Simulation summary

RhNiAl$_{2}$ [P4/mmm]
functional: MACE-MPA-0 (machine-learned potential)
shear modulus (Hill average): 86.65 GPa
Young's modulus (Hill average): 224.3 GPa
elastic constant C11: 263.7 GPa
elastic constant C12: 142.9 GPa
elastic constant C13: 140.0 GPa
elastic constant C33: 265.2 GPa

sphalerite ZnSe, (001) in-plane biaxial strain of +0.75%
functional: mBJ
mean electron effective mass: 0.19 m_e
experiment: unstrained ZnSe (cubic, F-43m): electron mass = 0.17 m_e

cubic Rb$_{2}$Te
functional: r2SCAN+D4
volume: 51.7 Å³/atom

NiSe$_{2}$ [Pa-3]
functional: PBEsol
Poisson's ratio (Hill average): 0.310
longitudinal speed of sound in a polycrystal: 4.917 km/s
transverse speed of sound in a polycrystal: 2.579 km/s
elastic Debye temperature: 337.1 K
experiment: Debye temperature = 297 K (calorimetric, near 0 K, from T^3 law)

YAlN$_{2}$ [P3m1], (0001) in-plane biaxial strain of -3%
functional: PBEsol
bulk modulus: 152 GPa

ScPd$_{2}$Ga [Fm-3m]
functional: LDA
lowest optical phonon at the zone centre (negative if imaginary): 100.9 cm⁻¹

ZnO [F-43m], -0.75% biaxial strain in the (001) plane
functional: PBE
volume: 12.3 Å³/atom
experiment: unstrained ZnO (P63mc): volume = 11.90 Å³/atom (293 K, diffraction)

fluorite-type LaH2 [Fm-3m], -1% biaxial strain in the (001) plane
functional: PBE
density of states within about 0.2 eV of the Fermi level: 0.321 states/eV per atom
mean Fermi velocity: 5.049 10⁵ m/s
energy relative to the unstrained cell: 0.834 meV/atom
mean in-plane stress, positive in tension: -0.871 GPa

TiAgAl$_{2}$ [P4/mmm]
functional: PET-MAD-S 1.6 (machine-learned potential)
elastic constant C44: 59.12 GPa
Poisson's ratio (Hill average): 0.301
longitudinal speed of sound in a polycrystal: 5.172 km/s
transverse speed of sound in a polycrystal: 2.758 km/s
elastic Debye temperature: 362.9 K

rock-salt PbSe [Fm-3m], at 2 GPa
functional: PBE
Poisson's ratio (Hill average): 0.274
longitudinal speed of sound in a polycrystal: 3.398 km/s
transverse speed of sound in a polycrystal: 1.896 km/s
elastic Debye temperature: 205.0 K
experiment: PbSe (Fm-3m) at ambient pressure: Poisson's ratio = 0.291 (isotropic average of measured elastic constants), Debye temperature = 138 K (200 K, calorimetric); PbSe (NaCl type, Fm-3m) at ambient pressure: longitudinal speed of sound = 3220 m/s, or 3.22 km/s, transverse speed of sound = 1760 m/s

zinc-blende InP [F-43m], +1.2% uniaxial strain along [111]
functional: HSE03
calculated smallest direct gap: 1.205 eV
experiment: unstrained InP (cubic (-43m), F-43m): band gap = 1.35 eV

ZnInGaSe$_{4}$ [I-4]
functional: LDA
formation energy: -0.59 eV/atom